DFT results

Crystal, Symmetry, Case, Theory, Remark, Result, measured
Ti4C2AsSe, P-6m2, -, DFT (PBEsol), -, cell volume per atom 13.0 A^3/atom, -
AlAs3Ga3Sb, R3m, "biaxial ε_∥ = +2.4%, (0001) plane", N12, -, cell volume per atom 24.8 A^3/atom, -
IIn2LiS3, Cm, same cell size and shape as LiIn2Se3I, hybrid DFT (HSE06), -, computed smallest direct gap 2.303 eV, -
Nb2PdS6, C2/m, "under uniaxial strain of +2% in the [010] direction, other dimensions fixed", r²SCAN+D3(BJ), -, avg. NN distance r_NN 2.405 Å; minimum first-shell distance around Pd 2.327 Å; longest Pd–X distance (X = first-shell neighbor) 2.340 Å, -
LaCuGa, P63/mmc, -, DFT (r2SCAN), doubtful: it relaxed to a cell whose proportions differ from the given one's by over 8%, lowest zone-center optical phonon frequency (negative if imaginary) 62.11 1/cm, -
corundum-type Mg4O9Ta2, -, "P-3c1 configuration, 50% heteroatomic pairs", HSE06@PBE, -, computed VBM–CBM gap 6.18 eV, -
Al11Cr4, P-1, uniaxial strain ε = +3.6% along [100], DFT (r2SCAN), -, magnetic moment 0.34 μB/atom, -
Ti2WCu6, P6/mmm, -, optB88-vdW, -, density of states within about 0.2 eV of the Fermi energy 0.375 states/eV per atom, -
hexalithium uranate, R-3m, "biaxial ε_∥ = +2%, (0001) plane", PET-MAD-S 1.6 (machine-learned potential), -, cell volume per atom 11.8 A^3/atom, unstrained Li6UO6 (R-3m): volume 11.35 Å³/atom (diffraction)
Ga4MnNi5, P4/mmm, -, optB86b-vdW, -, density of states within about 0.2 eV of the Fermi energy 0.520 states/eV per atom; spin polarisation of the electronic states near the Fermi level -8.48 %; maximum atom-resolved spin moment 3.361 Bohr magnetons, -
titanium monoselenide, Pnma, -, LAK, doubtful: it includes the strain energy of another functional's geometry, formation energy per atom -1.08 eV atom⁻¹, "TiSe (phase not stated): formation enthalpy -222 kJ/mol (298.15 K, provisional value, uncertainty 42 kJ/mol, phase homogeneity range uncertain, calorimetry)"
BGaP2Si4, I-4, -, HSE12, -, computed smallest direct gap 1.077 eV, -